When CsKNH5 (space group Cm) is calculated with GGA-PBEsol, the density is 2.295 g/cm³, the mean distance to the nearest neighbour is 1.692 Å, the lattice constant a is 9.576 Å, the lattice constant b is 4.117 Å, the lattice constant c is 7.312 Å and the β of the conventional cell is 106.5 °.
When the neutral Ag vacancy (V_Ag) (site 2 of 2) in silver thallium bismuth chloride Ag2TlBiCl6 (space group R3) (30-atom cell) is calculated with r²SCAN (remark: doubtful), the net spin moment of the cell is 0.391 μB and the largest spin moment on one atom is 0.090 μB.
When the (010) surface of GdTaO4 (space group P2/c) (5.5 Å film) is calculated with HISS, the ionization energy is 9.25 eV.
We ran GGA-PBEsol on a (110)-oriented surface of La5Se4S (space group I4/mmm) (9.0 Å film) and found that its surface energy is 0.57 J/m2.
When the cesium copper chromium telluride Cs2Cu2CrTe4 (space group C2/m) is calculated with r2SCAN+rVV10, the density of states within about 0.4 eV of the Fermi level is 0.363 states/eV per atom, the spin polarisation near the Fermi level is 12.27 % and the largest spin moment on one atom is 3.312 μB.
We ran r²SCAN on full-Heusler NbNi2Ga and found that its density of states within about 0.4 eV of the Fermi level is 0.610 states/eV per atom.
We ran r²SCAN on the (100) surface of HfPt8 (space group I4/mmm) (4.2 Å film) and found that its work function is 5.31 eV.
When neutral Sn on the Si site (Sn_Si) (site 2 of 3) in tin silicide Sn2Si3 (space group I-4m2) (30-atom cell, Si-rich) is calculated with GGA-PBEsol, the defect formation energy is -0.36 eV.
We ran HSE on Co replacing Zn (Co_Zn) (5-fold site) in Ba-Mg-Zn-Ga compound Ba2MgZn3Ga4 (space group C222) (1 in 9) and found that its substitution energy is 1.51 eV.
When vanadium replacing Nb in Cs5Nb2S4Cl9 (space group Immm) (1 in 4) is calculated with GGA-PBEsol, the substitution energy is 1.24 eV.
When the (110) surface of Ti2CoGa (space group P4/mmm) (3.9 Å film) is calculated with LDA, the work function is 4.18 eV.
When Hf4Ti3N7 (space group R3m) is calculated with HSE, the energy of formation is -1.76 eV/atom.
We ran MS-PBEl on the (311) surface of L12 TaIr3 (space group Pm-3m) (3.5 Å film) and found that its density of states within about 0.2 eV of the Fermi level is 1.371 states/eV per atom.
When the bismuth sulfide Bi2S3 (space group P31c) is calculated with GGA-PBEsol, the volume is 24.8 Å³/atom. Measurements on Bi2S3 (Pnma) find a volume of 25.11 Å³/atom (diffraction).
When the calcium lanthanum nickel germanide CaLaNi4Ge2 (space group P-6m2) is calculated with PET-OMat-S (machine-learned potential), the lowest optical phonon at the zone centre (negative if imaginary) is 48.85 cm⁻¹.
We ran r²SCAN on Mg replacing Ag (Mg_Ag) in Au-Ag-In compound AuAg2In (space group I4/mmm) (1 in 18) and found that its lattice constant a is 4.096 Å, its lattice constant c is 8.776 Å, its mean distance from the doped site to its 12 nearest neighbours is 2.962 Å and its change in volume per atom is 0.369 %.
When Sb substituting for Zn (next to 4 S) in Zn3S2Se (space group P31m) (16.7% Sb) is calculated with r²SCAN (remark: doubtful: the cells may differ in a second way, such as a distortion that only some of them made, so their differences needn't come from the stated change), the mean distance from the doped site to its 4 nearest neighbours is 2.826 Å.
When the lithium titanium oxide Li2TiO3 (space group C2/c) is calculated with r²SCAN, the lattice constant a is 5.146 Å, the lattice constant b is 8.573 Å, the lattice constant c is 5.032 Å, the density is 3.539 g/cm³, the mean distance to the nearest neighbour is 1.983 Å and the β of the conventional cell is 111.9 °. When Li2TiO3 (β, C2/c) is measured, the density is 3.411 g/cm³ (ceramic, biphasic sample, nominal 90 mol% Li2TiO3 in Li4SiO4, XRD Rietveld refinement).
When a two-dimensional structure of Ni2Se3S (space group C2/m) (1 layer) is calculated with HSE06+D3(BJ), the electron affinity is 4.90 eV.
We ran r²SCAN on the hafnium titanium carbide HfTi2C2 (space group R-3m) and found that its energy of formation is -0.89 eV/atom.
We ran r2SCAN+D3(BJ) on V2SeS3H2 (space group Pm) and found that its energy of formation is -0.73 eV/atom.
We ran r²SCAN on the Ta-Mn-Fe compound Ta5Mn4Fe (space group P4/mmm) and found that its lattice constant a is 3.049 Å, its lattice constant c is 15.21 Å, its density is 13.86 g/cm³, its mean distance to the nearest neighbour is 2.634 Å and its shortest distance between two atoms is 2.629 Å.
When a (110)-oriented surface of Ta-Mo compound TaMo (space group I4/mmm) (14.4 Å film) is calculated with r²SCAN, the work function is 4.02 eV.
When the (010) surface of CaAuInGa (space group Cmc21) (15.8 Å film) is calculated with LDA, the density of states within about 0.2 eV of the Fermi level is 0.358 states/eV per atom.